First-principles data

When tetragonal Ag4LiH5 in I4/m is calculated with SevenNet-l3i5 (machine-learned potential), the compression modulus is 73 GPa.

When trigonal AlIn2N3 in P3m1 (-0.5% uniaxial strain along [0001]) is calculated with SevenNet-0+D3(BJ) (machine-learned potential), the strain energy is 0.284 meV/atom and the uniaxial tensile stress (negative in compression) is -1.312 GPa.

We ran DFT-r2SCAN on tetragonal Nb3TiZr4Ge4 in I-42m and found that its lattice parameter a is 5.427 Å, its cell parameter along the c axis is 15.10 Å, its crystal density is 7.333 g/cm³ and its average nearest-neighbor distance is 2.754 Å.

We ran r²SCAN-L on trigonal ZrSn2S3Te3 in P3m1 (remark: doubtful: it includes the strain energy of another functional's geometry) and found that its ΔEf is -0.63 eV atom⁻¹.

When rhombohedral Zn4HgS2Te3 in R3m is calculated with Stillinger-Weber (force field), the lowest optical phonon frequency at Γ (imaginary shown as negative) is 32.56 cm⁻¹.

When monoclinic InGeSb in Cm (on the lattice of InGeBi) is calculated with DFT-PBEsol (remark: without LO-TO splitting), the ω_max(Γ) is 98 cm⁻¹.

We ran DFT-PBEsol on cubic PbCo2Sc in Fm-3m and found that its elastic-constant Debye temperature TD is 348.5 K.

We ran DFT-r2SCAN on orthorhombic NiPtCo in Imm2 and found that its cell volume per atom is 12.4 Å3/atom.

We ran DFT-PBEsol on monoclinic TaLuSe4 in P2/c (remark: without LO-TO splitting) and found that its ω_max(Γ) is 265 cm⁻¹.

When zircon-type BTaO4 is calculated with DFT-HSE06, the calculated E_gap is 5.19 eV.

When orthorhombic ordered WSi0.75Ge1.25 in Imm2 (at 10 GPa) is calculated with DFT-r2SCAN, the cell volume per atom is 13.8 Å3/atom.

When B1 BaO (at 1 GPa) is calculated with DFT-HSE06, the calculated E_gap is 3.23 eV. Experiment gives BaO (Fm-3m) at ambient pressure a band gap of 3.95 eV.

When PbMg4Te3Se2 in C2/m is calculated with PET-OMAD-S (machine-learned potential), the cell volume per atom is 25.0 Å3/atom.

We ran DFT (LDA) on tetragonal ordered Si0.125Ge0.875 in P-4m2 (-3% uniaxial strain along [110], other dimensions held) and found that its strain energy is 8.286 meV/atom and its uniaxial tensile stress (negative in compression) is -3.969 GPa.

When Y2AlInO6 in P21/c is calculated with DFT-PBEsol, the static dielectric constant κ is 19.3.

When CaY2Pt3 in P4/mmm is calculated with DFT-r2SCAN, the cell volume per atom is 21.2 Å3/atom.